DFT results

- Si (space group Ia-3), -1.5% biaxial strain in the (001) plane: EDIP (force field) strain energy 1.620 meV/atom, mean in-plane normal stress in the tension-positive convention -0.966 GPa
- HgZn₄S₅ (space group R3m, #160), [0001], [112̄0] shear strain component = +3.6%: DFT-PBEsol effective mass of electrons 0.13 m0
- CuZnO2 (space group Pmc21): SevenNet-l3i5 (machine-learned potential) atomic volume 12.1 Å³/atom
- Fe2NiSi (space group F-43m), at 20 GPa: DFT-PBEsol net spin moment 1.03 μB/atom [experiment: Fe2NiSi (inverse Heusler, Hg2CuTi type, F-43m) at ambient pressure: saturation moment per atom 1.025 μB (SQUID magnetometry)]